First-principles data

Ga2Al2P3Sb in Cm; PBEsol; volume: 22 Å³/atom
α-germanium selenide in Pnma, -0.5% biaxial strain in the (001) plane; rVV10; energy relative to the unstrained cell: 0.146 meV/atom; mean in-plane stress, positive in tension: -0.188 GPa
Br4 Ga1 Hg1 in P-1, at 1.5 GPa; GW (G0W0@r2SCAN); calculated band gap: 4.2 eV
SnSi3 in R-3m, -1.5% biaxial strain in the (0001) plane; CHGNet 0.3.0 (machine-learned potential); volume: 24 Å³/atom
Mo2 W5 in R-3m, on the lattice of Ti2W5; r2SCAN; density of states within about 0.2 eV of the Fermi level: 0.445 states/eV per atom
Al1 In1 Li2 S4 in I-42m; r2SCAN; volume: 21 Å³/atom
Ba1 Ga2 Pd3 in P6/mmm; MACE-MPA-0 (machine-learned potential); shear modulus (Hill average): 34.72 GPa; Young's modulus (Hill average): 90.22 GPa; elastic constant C11: 110.3 GPa; elastic constant C12: 40.11 GPa; elastic constant C13: 62.51 GPa; elastic constant C33: 137.0 GPa
CaV2O6 (calcium metavanadate) in C2/m, -3% biaxial strain in the (001) plane; RS-DDH; calculated smallest direct gap: 5.460 eV
As4 Ca2 In2 Sr1 in C2/m; HSE06; volume: 29 Å³/atom
Hf6MoW2Pd3 in Cmmm; SevenNet-l3i5 (machine-learned potential); shear modulus (Hill average): 27.88 GPa; Young's modulus (Hill average): 78.87 GPa; highest zone-centre vibration of the computed cell: 150.6 cm⁻¹; energy of mixing from Hf2MoPd and Hf2WPd in the P4/mmm structure: -2.643 meV/atom; Poisson's ratio (Hill average): 0.414; longitudinal speed of sound in a polycrystal: 3.689 km/s
Ge1 Si2 Sn3 in Imm2, -1.5% biaxial strain in the (001) plane, other dimensions held; MVS; calculated smallest direct gap: 1.389 eV
Lu2ZnSb in Amm2; r2SCAN; formation energy: -0.7 eV/atom
Br3 Cl1 Na4 in Amm2; PBEsol; static dielectric constant: 4
Hf2InC in R3m; PBEsol; resistivity from phonons at 300 K (in the basal plane): 8.669 μΩ cm; resistivity from phonons at 300 K (along c): 74.30 μΩ cm; electron-phonon coupling constant λ: 0.150; electrons' mean free path at 300 K: 19.03 nm [lab value: Hf2InC (P63/mmc): resistivity = 20 μΩ cm (polycrystal, 295 K), resistivity = 19 μΩ cm (300 K)]
As1 Ga2 In2 P3 in R3m; TM; formation energy: -0.2 eV/atom
In6P2AsSb3 in P3m1; PBEsol; elastic constant C44: 20.75 GPa; Poisson's ratio (Hill average): 0.294; Vickers hardness (empirical estimate): 3.633 GPa; longitudinal speed of sound in a polycrystal: 3.894 km/s; transverse speed of sound in a polycrystal: 2.104 km/s; elastic Debye temperature: 224.2 K
Cd7 Hg1 Te8 in P3m1; PBEsol (remark: without LO-TO splitting); highest zone-center phonon: 161 cm-1
Ca2 Cu1 Ni1 in Amm2; MACE-MPA-0 (machine-learned potential); volume: 23 Å³/atom
Ir2 Sm1 Sn2 in I4/mmm; HSEsol; volume: 21 Å³/atom
Co2 Fe1 N1 Pd1 in P4/mmm; TM; density of states within about 0.2 eV of the Fermi level: 0.642 states/eV per atom; spin polarisation near the Fermi level: -64.17 %; largest spin moment on one atom: 2.774 μB
GeC (germanium carbide) in R-3m; PBEsol+D3(BJ); volume: 12 Å³/atom
Nb2O5 (niobium pentoxide) in Fdd2; r2SCAN (remark: doubtful: it relaxed to a cell whose proportions differ from the given one's by over 8%); calculated band gap: 4.4 eV [lab value: Nb2O5 (phase not stated): band gap = 3.4 eV (n-type)]
Al2 B1 P3 in I-4m2, +4.5% shear strain between [001] and [110]; r2SCAN; calculated band gap: 1.1 eV
Al1 Ga3 Ge4 Pt4 in P-43m; r2SCAN+SOC; density of states within about 0.4 eV of the Fermi level: 0.276 states/eV per atom; energy of mixing from PtAlGe and PtGaGe in the F-43m structure: -0.330 meV/atom